First-principles data

- rutile TiO2 (P42/mnm): PBEsol volume 10.4 Å³/atom [experiment: volume 10.39 Å³/atom (300 K, diffraction)]
- Heusler MnCo₂Sb: PBEsol volume 13.0 Å³/atom
- SrTeO₄ (strontium tellurate) (C2/c): PBEsol volume 14.2 Å³/atom [experiment: SrTeO4 (Pbcn): volume 15.40 Å³/atom (295 K, diffraction)]
- Ag₃SbS₂Se₂ (P1): r2SCAN volume 25.7 Å³/atom
- SbP₃ (R3): HSE06 volume 22.7 Å³/atom
- La₈P₄Se₃ (C2/m): r2SCAN+D4 volume 29.4 Å³/atom
- Ag2Sn2SiGe3Te8 (C2/m): r2SCAN volume 26.9 Å³/atom
- Sc₄MnCu₃ (Pmmm): PET-OMat-S (machine-learned potential) volume 17.2 Å³/atom
- Pd₅Zn₂Al (I4/mmm): PET-OMat-S (machine-learned potential) volume 14.7 Å³/atom
- TaNbO₅ (P2₁/m): r2SCAN volume 13.9 Å³/atom
- Ti₅Ge (Cmmm): PBEsol volume 15.9 Å³/atom
- Ba₃FeNb₂O₉ (P3̄m1): r2SCAN volume 13.7 Å³/atom
- alpha-quartz germanium dioxide (P3₁21): HSE06 volume 14.1 Å³/atom [experiment: volume 13.53 Å³/atom (diffraction)]
- Ti₂W₂Co₃PtSi₈ (C2/m): PBEsol volume 13.3 Å³/atom
- BaGa₂B₂O₇ (R32): r2SCAN volume 15.7 Å³/atom [experiment: BaGa2B2O7 (Cmcm): volume 12.36 Å³/atom (diffraction)]
- LaPt₄Ni (P6/mmm): PET-OMat-S (machine-learned potential) volume 18.0 Å³/atom
- CaHgO2 (R-3m): MACE-MPA-0+D3(BJ) (machine-learned potential) volume 17.4 Å³/atom
- YCdAl (Cmcm): PET-OMat-S (machine-learned potential) volume 23.0 Å³/atom
- AgRhAl4Cu4 (P4/m): PBEsol volume 13.1 Å³/atom
- VMo (Pm3̄m): r2SCAN volume 14.3 Å³/atom
- ordered Cs₁.₅Rb₀.₅PdH₄ (P4̄): PBEsol volume 22.5 Å³/atom
- Li2HCl (R-3m): PET-OMat-S+D3(BJ) (machine-learned potential) volume 12.3 Å³/atom
- Sr₂Ga₃ (Cmcm): SG4 volume 27.2 Å³/atom
- SnGe4Si (I-4m2): PBEsol volume 24.2 Å³/atom
- Ca₈Mg₂In (Imm2): PET-MAD-S 1.6 (machine-learned potential) volume 36.0 Å³/atom
- A15 iron: EAM (force field) volume 12.3 Å³/atom [experiment: Fe (Im-3m): volume 11.77 Å³/atom (300 K, diffraction)]
- FePd₂Ni₅ (I4/mmm): MACE-MPA-0 (machine-learned potential) volume 12.3 Å³/atom
- Sc₂Se₂Te (Immm): PBEsol volume 25.8 Å³/atom
- Ga₂B₃P₅ (Cm): LDA volume 14.4 Å³/atom
- Ir3Zn (I4/mmm): PBEsol volume 13.8 Å³/atom
- MgHoSn (I4/mmm): PET-OMat-S (machine-learned potential) volume 25.4 Å³/atom
- K₂Na₂HgAs₂ (R3̄m): PBEsol volume 32.8 Å³/atom